Calculated properties

- vacancy-ordered double perovskite Cs2ZrBr6: r²SCAN wavenumber of the lowest-lying optical phonon at the Brillouin zone centre (negative if imaginary) 30.08 cm-1, mean high-frequency relative permittivity 3.218, isotropically averaged refractive index n(λ → ∞) 1.794, optical birefringence (extraordinary minus ordinary) 0.000
- Be1 Te2 Zn1 [Pmc2_1]: GGA-PBEsol cell volume per atom 24.8 Å³/atom
- ZnWO4 [P2/c], +2% uniaxial strain along [010]: r²SCAN+SOC cell volume per atom 11.0 Å³/atom [expt.: unstrained ZnWO4 (P2/c): volume = 11.07 Å³/atom (293 K, diffraction)]
- Y4HfZrN6 [C2/m], -3.6% biaxial strain in the (001) plane: r²SCAN+SOC density of electronic states g(E) within roughly 0.4 eV on either side of the Fermi level 0.181 states/eV per atom, energy relative to the unstrained structure 51.66 meV/atom, average in-plane stress (σ_xx + σ_yy)/2 (tensile > 0) -17.90 GPa
- Al1 Nb4 O16 Sb3 [P1]: r²SCAN50+SOC (remark: doubtful: the cell isn't fully relaxed) calculated direct band gap 6.149 eV
- Mg1 P2 Rb4 [R-3m]: GGA-PBEsol hole effective mass m_h* harmonically averaged over directions 2.114 m_e, VRH shear modulus G 6.76 GPa, isotropic Young's modulus in the Voigt–Reuss–Hill (VRH) scheme 17.61 GPa, C11 25.89 GPa, C12 9.76 GPa
- As2 O8 Sc1 Y1 [I-4m2]: HSE06 heat of formation -2.43 eV atom⁻¹
- Br6 Ir1 Li1 Na2 [P-3m1]: HSE06 electron band mass 0.90 m_e
- CuCdAlS3 [Cm], -2% biaxial strain in the (001) plane: optB88-vdW energy relative to the unstrained structure 4.490 meV/atom, average in-plane stress (σ_xx + σ_yy)/2 (tensile > 0) -1.766 GPa
- At4 Ca3 I2 [P-1]: r²SCAN+D3(BJ) hole effective mass m_h* harmonically averaged over directions 0.623 m_e, highest phonon frequency at q = 0 for the cell used in the calculation 201.3 cm-1, enthalpy of mixing ΔH_mix from the P-3m1 end members CaAt2 and CaI2 0.872 meV/atom
- Al4 As3 In2 Sb3 [P3m1]: r²SCAN+D3(BJ) cell volume per atom 27.4 Å³/atom
- Ag1 F2 K1 [R-3m]: HSE06 calculated bandgap energy 4.09 eV